Computed values

According to r2SCAN, Mg2Hg2Zn3S7 (space group Cm) has a ΔE_f of -0.9 eV atom⁻¹. According to SevenNet-l3i5 (machine-learned potential), Ba2Mg6SiGe2 (space group Amm2) has a ΔE_f of -0.3 eV atom⁻¹. At the PBEsol level, tetragonal Mo8CP3 (space group No. 89) shows a ΔE_f of -0.2 eV atom⁻¹. According to LDA, hexagonal BaCu2Si (space group No. 194) (remark: doubtful: it includes the strain energy of another functional's geometry) has a ΔE_f of -0.3 eV atom⁻¹. According to OFR2, CaCr2B6 (space group Immm) has a ΔE_f of -0.5 eV atom⁻¹. At the r2SCAN level, Sr6ZrO8 (space group Fm-3m) shows a ΔE_f of -3.2 eV atom⁻¹. According to PBEsol, tetragonal AgIn4 (space group No. 139) has a ΔE_f of 0.0 eV atom⁻¹. According to PBEsol, monazite-type LaAsO4 (space group P21/c) has a ΔE_f of -2.4 eV atom⁻¹. Measurements on it find a formation enthalpy of -1556.9 kJ/mol (298 K). At the r²SCAN+rVV10 level, tetragonal Ta3NbSn8 (space group No. 89) shows a ΔE_f of 0.0 eV atom⁻¹. According to PET-OMat-S (machine-learned potential), Au5In2Sb2 (space group P-3m1) (remark: doubtful: it relaxed to a cell whose proportions differ from the given one's by over 8%) has a ΔE_f of -0.1 eV atom⁻¹. According to HSE06, AlB2-type ScB2 (space group P6/mmm) (remark: doubtful: it includes the strain energy of another functional's geometry) has a ΔE_f of -0.9 eV atom⁻¹. Experiment gives ScB2 (P6/mmm) a formation enthalpy of -307 kJ/mol, or -1.06 eV/atom (298 K, solute-solvent drop calorimetry). At the MACE-MPA-0 (machine-learned potential) level, triclinic TaNbP4 (space group No. 2) shows a ΔE_f of -0.7 eV atom⁻¹. According to WC, orthorhombic CuSn4 (space group No. 68) (remark: doubtful: it includes the strain energy of another functional's geometry) has a ΔE_f of 0.0 eV atom⁻¹. At the PBEsol+SOC level, CsNa2Li3Bi2 (space group P3m1) (remark: doubtful: it includes the strain energy of another functional's geometry) shows a ΔE_f of -0.4 eV atom⁻¹. At the PET-OMAD-S (machine-learned potential) level, CaMgAuIn (space group C2/m) shows a ΔE_f of -0.6 eV atom⁻¹. At the optB88-vdW level, monoclinic WMoSSe3 (space group No. 10) (remark: doubtful: it includes the strain energy of another functional's geometry) shows a ΔE_f of -0.7 eV atom⁻¹.